crystal & symmetry & case & experiment & functional & theoretical smallest direct gap [eV] \\
\hline
beta-TaNO & P2_1/c & pressurized to 10 GPa & TaNO (P21/c) at ambient pressure: smallest direct gap 2.67 eV (powder, optical) & DD-PBE0 & 3.138 \\
In3Ga2As5 & C2 & (100) in-plane biaxial strain of -1.2% & - & r2SCANh & 0.868 \\
K2NiF4-type Ca2GeO4 & I4/mmm & - & - & mBEEF & 4.389 \\
YbFCl & P4/nmm & - & - & WC & 0.497 \\
Rb4HfS4 & I-42m & - & - & evGW@r2SCAN & 5.092 \\
Sr3Al2O6 & I4/mmm & (100) in-plane biaxial strain of +2.4% & unstrained Sr3Al2O6 (Pa-3): band gap 6.3 eV & DFT-HSE06 & 3.770 \\
rhombohedral LaOF & R-3m & - & - & DD-r2SCANH & 7.011 \\
PbCd2STe2 & Imm2 & - & - & evGW0@r2SCAN & 1.927 \\